BEEF-vdW gives PdPb2 intermetallic [No. 140] a longitudinal speed of sound of 2.59 km/s, a transverse speed of sound of 1.14 km/s and a Debye temperature of 129 K. In experiments on PdPb2 (I4/mcm), the Debye temperature is 147 K (single crystal, calorimetric, normal-state low-temperature specific heat).
revPBE+D3 gives CeNi2Al3 intermetallic [No. 191] a longitudinal speed of sound of 6.23 km/s, a transverse speed of sound of 3.71 km/s and a Debye temperature of 490 K.